formula & space group & system & functional & volume per atom [Å³/atom] & measured \\
\hline
Co$_{4}$Al$_{3}$Ge & P4/mmm & - & DFT-r2SCAN & 11.5 & - \\
Cd$_{5}$Mg$_{3}$Se$_{4}$Te$_{4}$ & R3m & - & MACE-MPA-0 (machine-learned potential) & 32.4 & - \\
β-beryllium oxide & - & uniaxially strained by +0.5% along [001] & DFT-PBEsol & 7.1 & unstrained BeO (P42/mnm): volume = 6.97 Å³/atom (diffraction) \\
D022 MoNi3 & I4/mmm & - & DFT-HSE06 & 11.4 & MoNi3 (Pmmn): volume = 11.90 Å³/atom (diffraction) \\
Ca$_{2}$Li$_{3}$ & P-3m1 & - & DFT-r2SCAN & 31.3 & - \\
SiSbSe$_{3}$ & R-3 & - & optPBE-vdW & 27.8 & - \\
CuPt-ordered GaAlAs2 & R3m & - & GFN1-xTB (tight binding) & 24.4 & - \\
W$_{2}$MoS$_{6}$ & Cm & - & HSE06+D3(BJ) & 16.7 & - \\
L12 titanium trialuminide & Pm-3m & uniaxially strained by -0.5% along [110] & DFT-PBEsol & 15.4 & - \\
HgNi & Pm-3m & biaxial ε$_{∥}$ = -1.5%, (001) plane & vdW-DF2 & 17.7 & unstrained HgNi (P4/mmm): volume = 13.99 Å³/atom (diffraction) \\
ZrPbTe & P4/nmm & - & PET-OMAD-S (machine-learned potential) & 25.0 & - \\
CuIn$_{2}$PSe$_{2}$ & I-4m2 & - & PET-OMAD-S (machine-learned potential) & 24.5 & - \\